Calculated properties

PBEsol predicts that a (101)-oriented surface of FeV₄Ge₃ [I4/mcm, #140] (film 8.5 angstroms in thickness) has a vacuum work function of 4.51 eV.
TASK predicts that a (112̄0)-oriented surface of wurtzite MgS [P6₃mc, #186] (film 18.1 angstroms in thickness) has an E_vac − E_CBM of 1.01 eV.
HSE06 predicts that AgPd₂Sr₂ [P4/mbm, #127] has an electronic density of states near the Fermi level (within about 0.4 eV) of 0.383 states/eV per atom.
LDA predicts that Ti₄SiCN [Cmc2₁, #36] has a volume per atom of 11.8 Å³/atom.
r2SCAN predicts that ordered W₀.₆Mo₀.₄ [Fmmm, #69] has an electronic density of states near the Fermi level (within about 0.2 eV) of 0.468 states/eV per atom.
HSE06 gives Y2ZrSb3 [I4/mmm] an electronic density of states near the Fermi level (within about 0.2 eV) of 0.308 states/eV per atom.
r²SCAN+SOC predicts that a (100)-oriented surface of HgBeS₂ [Pmn2₁, #31] (film 3.7 angstroms in thickness) (remark: doubtful: it includes the strain energy of another functional's geometry) has a surface energy σ of 0.25 J/m2.
HSE03 gives a (100)-oriented surface of Cu₂AgPt [I4/mmm, #139] (film 4.0 angstroms in thickness) an electronic density of states near the Fermi level (within about 0.2 eV) of 0.295 states/eV per atom.
In the lab, PdSeO3 (P21/m) shows a volume of 15.14 Å³/atom (193 K, diffraction). optB88-vdW predicts that PdSeO₃ [C2/m, #12] has a volume per atom of 15.1 Å³/atom.
r2SCAN predicts that the Si_Ge defect (9-fold site) in Ni₄Pd₃Ge₄ [Imm2, #44] (on 1 of 12 sublattice sites) has a cell parameter a of 3.795 angstrom, a unit-cell parameter b of 10.84 angstrom, a lattice parameter c of 7.134 angstrom, an average distance from the dopant site to its 9 nearest neighbors of 2.436 angstrom and a relative variation of the volume per atom of -0.633 %.
HSE06 gives the (100) surface of Rh2Sb [Pnma] (8.5 Å film) an electronic density of states near the Fermi level (within about 0.4 eV) of 0.543 states/eV per atom.
PBEsol+DMFT predicts that a (010) film of MnFe3Co (about 8 Å thick (on the ordered crystal's own axes), with Pt for the outermost Mn) has a maximum dynamically screened moment of a d shell in the paramagnetic state of 2.395 μB and a largest instantaneous d-electron local moment of 2.768 μB.
HISS gives a two-dimensional crystal of RhBr₃ [C2/m, #12] (2-layer slab) an E_vac − E_CBM of 4.22 eV.
r²SCAN+rVV10 predicts that a (001)-oriented surface of FeSr₂O₃ [Immm, #71] (film 12.4 angstroms in thickness) has a calculated bandgap energy of 0.00 eV.
HSE06 predicts that a (111)-oriented surface of L12 Pt₃Co (film 11.1 angstroms in thickness) has an electronic density of states near the Fermi level (within about 0.2 eV) of 0.556 states/eV per atom, a spin polarization P close to the Fermi level of -7.23 % and a largest atomic spin magnetic moment of 2.542 μB.
r²SCAN+D3(BJ)-ATM predicts that Zn substituting for Bi in Ba2BiSbO6 [R-3] (1 in 4) has a calculated widest band gap in the vicinity of the Fermi level of 2.171 eV and a calculated E_gap (HOMO-LUMO) of 0.000 eV.